Simulation summary

When YTiAl2O6 (R3) is calculated with r²SCAN, the electron effective mass is 3.98 m0.
We ran GGA-PBEsol on Mn3RhN (Pm-3m) (+3.6% biaxial strain in the (001) plane) (remark: doubtful) and found that its mean density of states in a window of roughly ±0.2 eV centred on E$_{F}$ is 1.428 states/eV per atom, its ΔE vs. the undeformed cell is 51.20 meV atom⁻¹ and its mean in-plane normal stress in the tension-positive convention is 20.98 GPa.
We ran PBE+D3(BJ) on trigonal W$_{2}$SSe$_{3}$ (P3m1, no. 156) and found that its volume per atom is 19 Å3/atom.
When orthorhombic W$_{2}$GeSiO$_{8}$ (Cmm2, no. 35) is calculated with r²SCAN, the mean density of states in a window of roughly ±0.4 eV centred on E$_{F}$ is 0.255 states/eV per atom.
When Al2CS (P3m1) is calculated with DFT-LDA, the bulk modulus B is 101 GPa.
We ran GLLB-SC on a free-standing 2D crystal of ZrPtSSe$_{3}$ and found that its directionally averaged hole effective mass (harmonic mean) is 0.384 m0.
When monoclinic Cu$_{3}$PS$_{4}$ (Pc, no. 7) is calculated with WC (remark: doubtful: it includes the strain energy of another functional's geometry), the formation energy is -0.2 eV atom⁻¹.
We ran PET-OMAD-S (machine-learned potential) on Ta5TiC3Si3 (Cm) (-0.75% biaxial strain in the (001) plane) and found that its volume per atom is 13 Å3/atom.
We ran PET-MAD-S 1.6 (machine-learned potential) on rhombohedral Hg$_{4}$ZnSe$_{5}$ (R3m, no. 160) and found that its formation energy is -0.4 eV atom⁻¹.
When hexagonal ZrSiO$_{4}$ (P6$_{3}$mc, no. 186) ((0001) in-plane biaxial strain of +1%) is calculated with rigid-ion Morse (force field), the volume per atom is 25 Å3/atom. Experimentally, unstrained ZrSiO4 (I41/amd) has a volume of 10.94 Å³/atom (diffraction).
We ran GGA-PBE on rhombohedral MgZnSe$_{2}$ (R$\bar{3}$m, no. 166) (-1% [0001] uniaxial strain) and found that its ΔE vs. the undeformed cell is 0.707 meV atom⁻¹ and its σ (uniaxial, tension positive) is -1.057 GPa.
When trigonal GaAl$_{5}$N$_{6}$ (P31m, no. 157) ((11$\bar{2}$0) in-plane biaxial strain of +1%) is calculated with RPBE+D3, the calculated band gap is 3.6 eV.
When hexagonal Ni$_{2}$SnBi (P$\bar{6}$m2, no. 187) is calculated with GGA-PBEsol, the lowest ω$_{opt}$(Γ) (< 0 if imaginary) is 118.0 cm-1.
When orthorhombic SnGeO$_{4}$ (Cmmm, no. 65) ((001) in-plane biaxial strain of -1%) is calculated with PBEsol+D3(BJ) (remark: without LO-TO splitting), the highest Γ-point phonon frequency is 800 cm-1.
When monoclinic Cr$_{3}$Se$_{4}$ (C2/m, no. 12) is calculated with GGA-PBEsol, the first-shell ⟨d⟩ at the Cr site is 2.622 Å.
We ran DFT-LDA on cubic WRh (Pm$\bar{3}$m, no. 221) and found that its calculated band gap is 0.0 eV. When WRh (phase not stated) is measured, the band gap is 0 eV (a metal, no gap).